DFT results

[SevenNet-0 (machine-learned potential)] Hg3Bi2 (Pn-3m): V/N = 36.0 Å³ per atom
[rigid-ion Morse (force field)] sillimanite (Al2SiO5) (Pnma), +0.8% biaxial strain in the (100) plane: V/N = 10.1 Å³ per atom [experiment: unstrained Al2SiO5 (Pnma): volume 10.38 Å³/atom (298 K, diffraction)]
[PET-MAD-S 1.6 (machine-learned potential)] CdHgSe2 (Pmn21): V/N = 29.3 Å³ per atom
[PBEsol] WPt (P4/nmm): V/N = 15.3 Å³ per atom
[PET-OMat-S (machine-learned potential)] HfTaNbC3 (P-3m1), 0% unlike-species pairs, P-3m1 ordering: V/N = 11.7 Å³ per atom
[SevenNet-l3i5 (machine-learned potential)] NaMgSb (P4/nmm), (001)-plane biaxial strain: -2.4%: V/N = 26.9 Å³ per atom [experiment: unstrained NaMgSb (P4/nmm): volume 27.57 Å³/atom (diffraction)]
[PBEsol] HfW3Si8 (Cmmm): V/N = 13.9 Å³ per atom
[PBE+U] SrVBO4 (Ccc2): V/N = 15.8 Å³ per atom
[PET-MAD-S 1.6 (machine-learned potential)] MgCd2S3 (P63mc), (10-10)-plane biaxial strain: -2%: V/N = 24.0 Å³ per atom
[GFN1-xTB (tight binding)] gallium phosphide (GaP): V/N = 22.5 Å³ per atom [experiment: volume 20.24 Å³/atom (diffraction)]
[MACE-MPA-0 (machine-learned potential)] TiRuSi (Pnma) (remark: doubtful: it relaxed to a cell whose proportions differ from the given one's by over 8%): V/N = 14.6 Å³ per atom [experiment: TiRuSi (Ima2): volume 14.16 Å³/atom (diffraction)]
[PET-OMat-S (machine-learned potential)] AgLiCuS2 (I-4m2): V/N = 16.6 Å³ per atom
[EAM (force field)] MgPt (P213): V/N = 18.0 Å³ per atom
[rVV10] Pb2Ge2Se3Te3 (Cm), (001)-plane biaxial strain: +1.5%: V/N = 29.8 Å³ per atom
[PBEsol] Fe4CoNi3 (I4/mmm), +1.5% [001] uniaxial strain: V/N = 10.8 Å³ per atom
[MACE-MPA-0+D3(BJ) (machine-learned potential)] MgZnTe2 (R3m): V/N = 30.8 Å³ per atom
[MACE-MPA-0 (machine-learned potential)] MoSi3C4 (P3m1): V/N = 11.1 Å³ per atom
[MACE-MPA-0 (machine-learned potential)] MoSnSi (P3212): V/N = 16.3 Å³ per atom
[PBE] Ru4Ge3Sn (R3), (0001)-plane biaxial strain: +1.6%: V/N = 15.7 Å³ per atom
[PBEsol] HfZrN2 (P-6m2): V/N = 11.6 Å³ per atom
[PET-MAD-S 1.6 (machine-learned potential)] MgLa2BiO6 (R-3), at 12 GPa: V/N = 12.8 Å³ per atom
[SevenNet-l3i5 (machine-learned potential)] Zr10Al3Sb3 (P-62m), (0001)-plane biaxial strain: -2.4%: V/N = 21.4 Å³ per atom
[PET-MAD-S 1.6+D3(BJ) (machine-learned potential)] GaAl2F9 (P4/mmm): V/N = 12.2 Å³ per atom
[r2SCAN] Na2YAgBr6 (Fm-3m): V/N = 34.3 Å³ per atom
[PBE+U] SrGdSi4N7 (P63mc): V/N = 12.3 Å³ per atom
[PBEsol] GeSi2O6 (C2), (001)-plane biaxial strain: -0.8%: V/N = 12.9 Å³ per atom
[PET-OMAD-S (machine-learned potential)] Ruddlesden-Popper Sr2HfO4 (I4/mmm), +1% uniaxial strain along [100]: V/N = 15.0 Å³ per atom
[PBEsol] MnCoF4 (Cmmm), +1.6% uniaxial strain along [100]: V/N = 12.1 Å³ per atom
[PET-MAD-S 1.6 (machine-learned potential)] Pd3Ag3Sn2 (Pmm2), (100)-plane biaxial strain: -1.6%: V/N = 17.0 Å³ per atom
[PBE] Ti2MoCN2 (Imm2): V/N = 10.0 Å³ per atom
[PBE] Er4MnS7 (Cm): V/N = 21.5 Å³ per atom
[rev-vdW-DF2] Ga4Se3S (P3m1), -1.5% biaxial strain in the (0001) plane: V/N = 23.6 Å³ per atom